First-principles data

When monoclinic Ga8Te3Se3S2 (Pm, #6) is calculated with rSCAN (remark: doubtful: it includes the strain energy of another functional's geometry), the energy of formation is -0.59 eV per atom.
When Na3SI (R3) (on the lattice of Ag3SI) is calculated with PBE+D3(BJ), the mean electron mass is 0.26 electron masses.
We ran GFN1-xTB (tight binding) on cubic indium phosphide (F-43m, #216) (-2% uniaxial strain along [110]) (remark: without LO-TO splitting) and found that its top optical phonon is 338 cm⁻¹. Measurements on unstrained InP (zinc blende, F-43m) find a highest zone-centre phonon of 302 cm⁻¹ (confocal micro-Raman).
We ran DFT-PBE on tetragonal SnSi4C5 (I-4m2, #119) (+0.75% biaxial strain in the (001) plane) (remark: without LO-TO splitting) and found that its top optical phonon is 849 cm⁻¹.
When monoclinic Sn3GeO4 (P21, #4) (-1% biaxial strain in the (010) plane) is calculated with rev-vdW-DF2, the mean electron mass is 0.36 electron masses.
We ran PET-OMat-S (machine-learned potential) on 4H-silicon carbide (P63mc, #186) and found that its energy relative to the R3m structure is 0.98 meV/atom.
When rhombohedral EuSrAsI (R3m, #160) is calculated with DFT-PBEsol, the largest spin moment on one atom is 6.600 μB.
We ran rVV10 on GeBiSbTe4 (R-3m) (+1% uniaxial strain along [1-100]) and found that its hole mass (harmonic mean over directions) is 0.082 m_e, its energy relative to the unstrained cell is 0.735 meV/atom and its uniaxial stress, positive in tension is 0.613 GPa.
We ran MS2 on monoclinic SnGe3Te4 (Cm, #8) (-1.5% biaxial strain in the (001) plane, other dimensions held) and found that its computed smallest direct gap is 0.501 eV.
When hexagonal Na2Pd3Ni3Ge4 (P6/mmm, #191) (+1% uniaxial strain along [0001], other dimensions held) is calculated with DFT-PBE, the mean distance to the nearest neighbour is 2.579 Å, the shortest distance from Ge to its first shell of neighbours is 2.402 Å and the longest distance from Ge to its first shell of neighbours is 2.573 Å.
When rhombohedral Pb2SSe (R-3m, #166) is calculated with rev-vdW-DF2, the energy relative to the Amm2 structure is -46.96 meV/atom.
When monoclinic In4PAs2Sb (Pm, #6) is calculated with PET-MAD-S 1.6 (machine-learned potential), the bulk modulus is 54 GPa.
When tetragonal Ni3Cu3Sb2 (P-4m2, #115) is calculated with DFT-PBEsol, the density of states within about 0.2 eV of the Fermi level is 0.519 states/eV per atom.
When cubic LiCrRu2 (Fm-3m, #225) (+0.5% biaxial strain in the (001) plane) is calculated with PET-MAD-S 1.6 (machine-learned potential), the lowest optical phonon at the zone centre (negative if imaginary) is 148.9 cm⁻¹.
We ran DFT-PBEsol on an atomically thin sheet of PdTa2S3Se3 (+2.4% uniaxial strain in its plane, at right angles to a shortest lattice vector) (remark: doubtful) and found that its work function is 5.48 eV.
We ran vdW-DF-cx on orthorhombic TaNbN2 (Amm2, #38) and found that its density of states within about 0.4 eV of the Fermi level is 0.093 states/eV per atom.
We ran DFT-r2SCAN on monoclinic Ta2TiVC4 (P2/m, #10) (+3% biaxial strain in the (001) plane) and found that its density of states within about 0.2 eV of the Fermi level is 0.408 states/eV per atom.
We ran DFT (LDA) on cubic NaAlGe (F-43m, #216) and found that its bulk modulus is 52 GPa.
When trigonal Cd6S5Se (P3m1, #156) is calculated with WC, the computed band gap is 0.64 eV.
We ran DFT-PBEsol on monoclinic Ga2NSb (Cm, #8) and found that its density is 6.156 g/cm³, its mean distance to the nearest neighbour is 2.144 Å, its lattice constant a is 19.75 Å, its lattice constant b is 3.640 Å, its lattice constant c is 6.197 Å and its β of the conventional cell is 90.59 °.
When orthorhombic PbSnSSe (Amm2, #38) is calculated with rev-vdW-DF2, the computed smallest direct gap is 0.676 eV.
When orthorhombic HZO (Pmmn, #59) (+1.5% biaxial strain in the (001) plane, other dimensions held) is calculated with DFT-PBEsol, the energy relative to the unstrained cell is 8.693 meV/atom and the mean in-plane stress, positive in tension is 8.731 GPa.
When orthorhombic lithium disilicate (Ccc2, #37) (+2% biaxial strain in the (001) plane) is calculated with GLLB-SC (remark: doubtful), the hole mass (harmonic mean over directions) is 5.540 m_e.
We ran PBE+D3(BJ) on hexagonal NbMo3S8 (P-6m2, #187) (+1.5% uniaxial strain along [0001]) and found that its density of states within about 0.4 eV of the Fermi level is 0.189 states/eV per atom.
We ran DFT-PBE on hexagonal TiSiC2 (P63mc, #186) and found that its lattice constant a is 3.238 Å, its lattice constant c is 10.41 Å, its density is 3.512 g/cm³ and its mean distance to the nearest neighbour is 1.925 Å.
When tetragonal CoFe (I41/amd, #141) is calculated with DFT-PBEsol, the Drude plasma energy (along c) is 5.786 eV, the resistivity times mean free path, ρλ (mean over directions) is 6.609 10⁻¹⁶ Ω m², the resistivity times mean free path, ρλ (in the basal plane) is 6.305 10⁻¹⁶ Ω m² and the resistivity times mean free path, ρλ (along c) is 7.314 10⁻¹⁶ Ω m².
When orthorhombic Fe5Pt3 (Cmmm, #65) (on the lattice of Fe5Co3) is calculated with DFT-PBE, the density of states within about 0.2 eV of the Fermi level is 0.851 states/eV per atom, the spin polarisation near the Fermi level is -20.78 % and the largest spin moment on one atom is 2.568 μB.
We ran PET-OMAD-S+D3(BJ) (machine-learned potential) on orthorhombic Ag2SO4 (Fddd) (-3% biaxial strain in the (100) plane, other dimensions held) and found that its energy relative to the unstrained cell is 15.52 meV/atom and its mean in-plane stress, positive in tension is -6.993 GPa.
When ThSb (Pm-3m) is calculated with DFT-r2SCAN, the volume is 28.9 Å³ per atom. Experimentally, ThSb (Fm-3m) has a volume of 31.52 Å³/atom (diffraction).
When monoclinic CdMnTe2 (Cm, #8) (+1.5% uniaxial strain along [010], other dimensions held) is calculated with DFT-PBEsol (remark: doubtful), the hole mass (harmonic mean over directions) is 0.363 m_e.
We ran revPBE on hexagonal lanthanum chloride (P63/m, #176) (at 8 GPa) and found that its computed smallest direct gap is 4.131 eV. As measured, LaCl3 (P63/m) at ambient pressure has a band gap of 7.0 eV.
We ran DFT-PBEsol on orthorhombic Ta2GeTe (Imm2, #44) (-3% biaxial strain in the (010) plane) and found that its lattice constant a is 3.420 Å, its lattice constant b is 3.730 Å, its lattice constant c is 11.56 Å, its density is 12.66 g/cm³, its mean distance to the nearest neighbour is 2.647 Å and its shortest distance from Ge to its first shell of neighbours is 2.612 Å.